Calculated properties

rhombohedral bismuth telluride (R-3m) (no spin) was studied in rev-vdW-DF2, where its formation energy equals -0.22 eV/atom. Experimentally, Bi2Te3 (hexagonal, R-3m) has a formation enthalpy of -78.7 kJ/mol (298 K).

Within r²SCAN+U, BaFe4O7Sr (Cc) is found to have a formation energy of -2.09 eV/atom.

Within r2SCAN, wurtzite lithium bromide is found to have a formation energy of -1.74 eV/atom. Experiment gives LiBr (Fm-3m) a formation enthalpy of -83.7 kcal/mol (single crystal, 298 K).

γ-copper pyrovanadate was studied in r²SCAN+U, where its formation energy equals -1.78 eV/atom.

columbite-type magnesium metavanadate (Pbcn) was studied in HSE06, where its formation energy equals -2.48 eV/atom. As measured, MgV2O6 (C2/m) has a formation enthalpy of -526.19 kcal/mol (298 K).

Within r2SCAN, lithium aluminum hexahydride (R-3) is found to have a formation energy of -0.34 eV/atom. In experiments on it, the formation enthalpy is -298.5 kJ/mol (least negative of the experimental literature values in a review).

Sc2SCl2 (C2/m) was studied in r2SCAN, where its formation energy equals -2.22 eV/atom.

BBe2Fe3Nb3 (P-62m) was studied in r2SCAN, where its formation energy equals -0.24 eV/atom.